Computed values

Indium-site aluminum in cadmium indate in I41/amd (1-in-8 replacement) was studied in DFT-PBEsol (remark: doubtful: it includes the strain energy of another functional's geometry), where its energy of substitution equals -3.15 eV.
A neutral missing phosphorus atom (site 3 of 3) in B6P5N in Cm (36-atom supercell, elemental reference states) was studied in MACE-MPA-0 (machine-learned potential), where its E_form equals 3.22 eV.
Within DFT-PBE, Hf3Zr3O2 in P321 is found to have a density of states within about 0.4 eV of the Fermi energy of 0.607 states/eV per atom.
Within DFT (LDA), a neutral native silicon interstitial in Ti2CoNiSi8 in Cmmm (24-atom supercell, elemental reference states) (remark: doubtful: it includes the strain energy of another functional's geometry) is found to have an E_form of -0.41 eV.
A neutral missing zinc atom in sphalerite (zinc sulfide) (Zn-rich case, periodic cell with 32 atoms) was studied in RPBE (remark: doubtful: it includes the strain energy of another functional's geometry), where its E_form equals 3.68 eV.
Within DFT (r2SCAN), Li2NbVF6 in R3 (remark: doubtful: it includes the strain energy of another functional's geometry) is found to have a formation energy referenced to the R3c phases of LiVF3 and LiNbF3 of 266.3 meV atom⁻¹.
Cs3As2I9 in P-3m1 was studied in PET-OMat-S (machine-learned potential), where its shear modulus (VRH average) equals 3.46 GPa, its Young's modulus (Voigt–Reuss–Hill average) equals 8.73 GPa, its c11 equals 13.71 GPa, its c12 equals 4.25 GPa, its c13 equals 2.71 GPa and its c33 equals 9.63 GPa.
Within rev-vdW-DF2, the (10-10) face of zirconium nitride in P63/mmc (thickness t = 11.1 Å) is found to have a density of states within about 0.2 eV of the Fermi energy of 0.394 states/eV per atom.
A neutral missing tin atom (site 2 of 2) in tin carbide in P63mc ((0001)-oriented, in-plane biaxial strain of +0.8%, supercell size 32 atoms) was studied in DFT-PBEsol (remark: doubtful), where its total spin magnetic moment of the cell equals 0.111 Bohr magnetons and its maximum spin magnetic moment on a single atom equals 0.370 Bohr magnetons.
Experimentally, Zr (P63/mmc) has a work function of 4.12 eV (thermionic emission). Within BLYP, the (11-20) face of alpha-zirconium (thickness t = 9.6 Å) is found to have a work function Φ of 2.80 eV.
Within DFT (r2SCAN), the (010) face of pyrite-type palladium diselenide (thickness t = 6.3 Å) (remark: doubtful: it includes the strain energy of another functional's geometry) is found to have a surface energy of 0.06 J/m^2.
Within DFT-PBEsol, the (0001) face of alpha-rhodium(III) oxide (thickness t = 6.9 Å) is found to have a surface energy of 1.46 J/m^2.
A two-dimensional structure of HfSSe in C2/m (3-layer-thick film) was studied in PBE+D3(BJ), where its ionization energy equals 5.66 eV.
Within DFT-PBE, the (100) face of LaZn2InAs in P4/nmm (thickness t = 7.1 Å) is found to have a mean nearest-neighbour distance of 2.777 Å, a slab thickness d between the centres of the outermost atoms of 5.251 Å and a minimum interatomic distance of 2.600 Å.
The (11-20) face of Si3CGe2 in P3m1 (thickness t = 7.3 Å) was studied in DFT-PBEsol, where its work function Φ equals 4.70 eV.
Within rev-vdW-DF2, ReSTe in R3m is found to have a formation energy of -0.04 eV atom⁻¹.
The (010) face of CaCdZn in Ima2 (thickness t = 4.0 Å) was studied in DFT-PBE, where its surface energy equals 0.69 J/m^2.
Within DFT-PBE, neutral antisite silicon on the palladium sublattice (site 2 of 3) in PtPd5Si3 in Amm2 (36-atom supercell, elemental reference states) is found to have an E_form of 2.52 eV.
Within DFT-PBE, the (110) face of NbFeZn2 in P4/mmm (thickness t = 3.9 Å) (remark: doubtful: it includes the strain energy of another functional's geometry) is found to have a surface energy of 1.70 J/m^2.
Within r²SCAN+SOC, zinc-site bismuth in zinc tin arsenide in P-4m2 (1-in-8 replacement) (remark: doubtful: it includes the strain energy of another functional's geometry) is found to have an energy of substitution of 2.61 eV.
Within DFT (r2SCAN), Sr4PdPb in Pmn21 (remark: doubtful: it includes the strain energy of another functional's geometry) is found to have a formation energy of -0.52 eV atom⁻¹.
The (100) face of Si2CN4 in Aea2 (thickness t = 13.8 Å) was studied in PBE0@PBE, where its ionization energy equals 7.86 eV.
Within DFT-PBEsol, the (11-20) face of Ge2STe in R3m (thickness t = 6.0 Å) is found to have an ionization energy of 4.81 eV.
In experiments on BN (R3m), the optical gap is 6.15 eV (film, 1 layer, 4 K, deep-UV reflectance contrast). A two-dimensional structure of r-boron nitride in R3m (2-layer-thick film) was studied in r²SCAN+rVV10, where its calculated band gap equals 5.05 eV.